First-principles data

| crystal | space group | case | functional | remark | result | experiment |
|---|---|---|---|---|---|---|
| ZrV2P12 | C2/c, monoclinic | - | PBE | - | formation energy -0.40 eV atom⁻¹ | - |
| Mn3SeTe2 | Imm2, orthorhombic | - | PBEsol | - | magnetic moment 2.42 μB per atom | - |
| tetradymite-type Sb2SeTe2 | - | ε_biax = -0.8% in the (0001) plane | PET-OMat-S+D3(BJ) (machine-learned potential) | without LO-TO splitting | highest phonon wavenumber at q = 0 (without LO–TO splitting) 185 cm-1 | unstrained Sb2SeTe2 (rhombohedral tetradymite-type, R-3m): highest zone-centre phonon 168 cm⁻¹ (300 K, polarised micro-Raman) |
| TiSiO4 | C2, monoclinic | - | LDA | - | calculated bandgap energy 3.71 eV | - |
| Mg | R-3m | - | PET-OMat-S (machine-learned potential) | - | stiffness matrix element C44 15.91 GPa; isotropic Poisson ratio (VRH) 0.253; aggregate compressional wave velocity V_P 5.476 km s⁻¹; polycrystalline transverse sound velocity 3.151 km s⁻¹; θ_D^el 367.8 K | Mg (P63/mmc): Poisson's ratio 0.29 (>99% pure), longitudinal speed of sound 5.8 km/s, transverse speed of sound 3 km/s; Mg (hexagonal, P63/mmc): Debye temperature 330 K |
| ceria (CeO2) | Fm-3m, cubic | ε_biax = +1% in the (111) plane | PBEsol+SOC | - | calculated minimum vertical band gap 1.985 eV | unstrained CeO2 (cubic fluorite, Fm-3m): smallest direct gap 3.27 eV (powder, UV-vis absorption) |
| Ag2Se | Fm-3m, cubic | ε_biax = +1.2% in the (001) plane | PET-OMAD-S (machine-learned potential) | - | E_strained − E_unstrained -0.319 meV/atom; avg. in-plane stress (+ = tension) -0.130 GPa | - |
| MnSiN2 | Pna21 | +1% biaxial strain in the (010) plane | r2SCAN | - | magnetic moment 0.00 μB per atom | - |
| FePtPdNi | Pmmm, orthorhombic | ε_biax = +2.4% in the (010) plane | PET-OMat-S (machine-learned potential) | - | average volume per atom 13.9 Å³ per atom | - |
| Hf2V | P-3m1, trigonal | ε_biax = -2% in the (0001) plane | PBE | - | strain component in the direction normal to (0001) 1.684 % | - |
| Mn3FeSi4 | R3, rhombohedral | under uniaxial strain of -1% in the [0001] direction | PBE | - | unit cell dimension a 6.385 Å; unit cell dimension c 7.689 Å; D_calc 6.112 g/cc; mean distance to the closest neighbouring atom 2.273 Å; shortest Fe nearest-neighbour distance 2.246 Å; maximum distance from Fe to its first-shell neighbors 2.765 Å | - |
| NaICl2 | R-3m | - | PBEsol+D3(BJ) | - | lowest Γ-point phonon frequency excluding acoustic modes (imaginary reported as negative) 27.86 cm-1 | - |